Computed values

| Crystal | Symmetry | System | Functional | Result | expt. |
|---|---|---|---|---|---|
| BaY2O4 | Cmcm | - | r²SCAN+rVV10 | me* 0.60 mₑ | - |
| ordered Zn0.8Cd0.2S | I-4m2 | - | PBEsol0 | computed lowest direct band-gap energy E_dir 3.517 eV | Zn0.8Cd0.2S (alloy, F-43m): band gap = 3.25 eV (film, 190 nm, optical absorption) |
| La3Sn | Pm-3m | - | PET-MAD-S 1.6 (machine-learned potential) | volume 32.3 Å^3/atom | volume = 33.65 Å³/atom (diffraction) |
| YInH6 | R-3m | - | PBEsol | density of states within about 0.2 eV of the Fermi energy 0.198 states/eV per atom | - |
| MgSO4 | Pmn21 | - | HSE06 | computed lowest direct band-gap energy E_dir 8.120 eV | - |
| InAsO4 | I41/amd | - | DD-RSH-CAM | computed lowest direct band-gap energy E_dir 5.577 eV | - |
| Pb2IrO3 | Immm | - | PBEsol | density of states within about 0.2 eV of the Fermi energy 0.300 states/eV per atom | - |
| BaLaS2F | P4/nmm | biaxial ε∥ = +0.5%, (100) plane | HSE06 | volume 26.3 Å^3/atom | - |